{"compound": "Cr4Ru", "space_group": "I4/m", "method": "MACE-MPA-0 (machine-learned potential)", "elastic modulus C44 [GPa]": 106.2, "Hill-averaged Poisson ratio": 0.285, "longitudinal acoustic velocity (polycrystalline average) [km s⁻¹]": 6.420, "S-wave velocity of the polycrystalline material [km s⁻¹]": 3.519, "Debye temperature from elastic wave velocities [K]": 507.7}
{"compound": "C20H18", "space_group": "C2", "method": "HLE16", "hole effective mass (harmonic mean over directions) [m_0]": 5.087}
{"compound": "TiAg", "space_group": "Pm-3m", "method": "PET-OMat-S (machine-learned potential)", "ΔEf [eV atom⁻¹]": 0.13, "measured": "TiAg (P4/nmm): formation enthalpy = -3.199 kJ/mol (powder, direct synthesis calorimetry)"}
{"compound": "MnAlGe", "space_group": "Pmmn", "system": "parallel spin alignment", "method": "SOGGA", "net magnetization [Bohr magnetons per atom]": 0.58, "measured": "MnAlGe (Cu2Sb type, P4/nmm): saturation moment per atom = 0.567 μB (spontaneous moment)"}
{"compound": "TaNiCo2", "space_group": "P4/mmm", "method": "SOGGA11", "net magnetization [Bohr magnetons per atom]": 0.18}
{"compound": "CdSnMg2Te4", "space_group": "I-4", "method": "HSE", "remark": "doubtful: it includes the strain energy of another functional's geometry", "ΔEf [eV atom⁻¹]": -0.63}
{"compound": "Zr2In", "space_group": "Cmcm", "method": "GGA-PBEsol", "ΔEf [eV atom⁻¹]": -0.28}
{"compound": "Hg2SnSiAs4", "space_group": "I-42m", "method": "PET-OMat-S (machine-learned potential)", "remark": "without LO-TO splitting", "top zone-centre optical mode [cm^-1]": 349}
{"compound": "Fe3CoAl4", "space_group": "P4/mmm", "method": "GGA-PBEsol", "calculated band gap [eV]": 0.00}
{"compound": "TiNbRh6In4", "space_group": "Cmmm", "method": "vdW-DF3-opt2", "remark": "doubtful: it includes the strain energy of another functional's geometry", "ΔEf [eV atom⁻¹]": -0.48}
{"compound": "LT-TiPtGe", "system": "biaxially strained by -1.2% in the (110) plane", "method": "PBEsol+DMFT", "largest local d moment surviving at long times in the paramagnet [μ_B]": 0.000, "largest instantaneous d-electron local moment [μ_B]": 1.574}
{"compound": "Ga2CrTeO8", "space_group": "Cmmm", "system": "+1.2% biaxial strain in the (001) plane", "method": "SevenNet-0 (machine-learned potential)", "strain energy [meV atom⁻¹]": 2.322, "mean in-plane normal stress in the tension-positive convention [GPa]": 2.808}